{"formula": "Ra₄Hg", "sg": "I4/m", "xc": "anisotropic Eliashberg theory in PBEsol", "critical temperature within the anisotropic Migdal–Eliashberg formalism [K]": 0.6}
{"formula": "Cs2NiSb2", "sg": "Cmcm", "xc": "HSE06 hybrid DFT", "theoretical direct band gap [eV]": 1.43}
{"formula": "Sn2SeS", "sg": "Pmn21", "xc": "HSE06+D3", "formation enthalpy [eV atom⁻¹]": -0.52}
{"formula": "LiPt₃Sn₂", "sg": "P3̄m1", "xc": "r2SCAN meta-GGA", "magnetic moment [Bohr magnetons per atom]": 0.00}
{"formula": "ZnB₂Se₄", "sg": "I4̄", "xc": "r2SCAN+rVV10, averaged at 300 K", "avg. mh* [m₀]": 0.82}
{"formula": "Ca₂SnO₄", "sg": "Pbam", "xc": "r2SCAN meta-GGA", "mh* along the heaviest direction [m₀]": 4.14, "vertical energy spacing from the valence band edge to the next band below [eV]": 0.05, "closest approach in energy of the next band to the lowest conduction band in the vicinity of the CBM [eV]": 1.30, "smallest separation ΔE_min to the next band for near-edge hole states [eV]": 0.00}
{"formula": "CsCuZrSe₃", "sg": "Cmcm", "xc": "r2SCAN+rVV10", "εs": 78.2}
{"formula": "tetragonal PbTiO₃", "sg": "P4mm", "xc": "HSE06 hybrid DFT", "theoretical energy band gap [eV]": 2.93}
{"formula": "LaAgO2", "sg": "R-3m", "xc": "DD-r2SCANH with spin-orbit coupling", "Eg^dir − Eg (DD-r2SCANH) [eV]": 1.04}
{"formula": "Hf₂TiSb", "sg": "I4̄2m", "xc": "r2SCAN meta-GGA", "theoretical energy band gap [eV]": 0.00}
{"formula": "V₅BeB₃P₃", "sg": "P3m1", "xc": "r2SCAN+rVV10", "formation enthalpy [eV atom⁻¹]": -0.79}
{"formula": "KBCl₄", "sg": "I4₁/a", "xc": "r2SCAN+rVV10", "formation enthalpy [eV atom⁻¹]": -1.56}
{"formula": "B1 GaN", "xc": "r2SCAN+rVV10", "magnetic moment [Bohr magnetons per atom]": 0.00}
{"formula": "orthorhombic CaGeO₃ perovskite", "xc": "r2SCAN meta-GGA", "DOS effective mass of electrons mde [m₀]": 0.51, "minimum directional electron effective mass [m₀]": 0.43, "largest principal value of the conduction-band effective mass tensor [m₀]": 0.60, "splitting between the lowest and next conduction bands at the conduction band minimum [eV]": 3.13, "density of states effective mass of holes mdh [m₀]": 3.88, "mh* along the lightest direction [m₀]": 1.81}
{"formula": "Cu₄TiS₄", "sg": "P4̄3m", "xc": "r2SCAN meta-GGA", "formation enthalpy [eV atom⁻¹]": -0.72}
{"formula": "LaSb2", "sg": "Cmcm", "xc": "r2SCAN meta-GGA", "magnetic moment [Bohr magnetons per atom]": 0.00}
{"formula": "Cs₃Mn₂GeCl₉", "sg": "R3m", "xc": "r2SCAN+rVV10", "electron effective mass m* [m₀]": 7.21}
{"formula": "ZnBe4S5", "sg": "Imm2", "case": "temperature: 900, bands: hse06, carriers: holes, doping: 19", "xc": "AMSET (r2SCAN's bands fitted to HSE06's, with spin-orbit coupling)", "fraction of hole scattering due to polar phonons in the pure crystal at 900 K [%]": 92, "hole POP scattering rate at 900 K (undoped crystal) [per ps]": 174.3, "S (AMSET, p = 10¹⁹ cm⁻³, T = 900 K) [μV/K]": 424}
{"formula": "AgScS₂", "sg": "R3̄m", "xc": "r2SCAN+rVV10", "remark": "without LO-TO splitting", "ω_max(Γ) [cm⁻¹]": 306}
{"formula": "AgAlTe2", "sg": "P-4m2", "xc": "r2SCAN meta-GGA", "atomic volume [Å^3/atom]": 30.7, "expt.": "AgAlTe2 (I-42d): volume 29.31 Å³/atom (diffraction)"}
{"formula": "NaGa2Al2", "sg": "I4/mmm", "xc": "phonons alone in r2SCAN, at 300 K", "r2SCAN electron mean free path at room temperature [nm]": 23.8}
{"formula": "CaSc₂S₄", "sg": "C2/m", "xc": "r2SCAN meta-GGA", "formation enthalpy [eV atom⁻¹]": -2.24}
{"formula": "KZnSn", "sg": "P6₃/mmc", "xc": "r2SCAN+rVV10, from the Fermi surface", "directionally averaged Drude plasma energy [eV]": 3.98}
{"formula": "2H delafossite YCuO₂", "xc": "PBEsol, on the structure from HSE06", "PBEsol high-frequency dielectric constant": 5.03}